Computed values

PBE0@PBE run on Mg₂CdZn₃Se₆ (P3m1), biaxially strained by +1% in the (11-20) plane finished: computed smallest direct gap = 2.686 eV
HSE03 run on RbAgI₂ (P-3m1) finished: computed smallest direct gap = 3.173 eV
AM05 run on cubic barium zirconium oxide finished: computed smallest direct gap = 3.297 eV [measured: smallest direct gap 4.86 eV (cubic perovskite, UV-visible transmittance)]
revPBE run on Hf2SnSiO8 (I-4m2) finished: computed smallest direct gap = 3.699 eV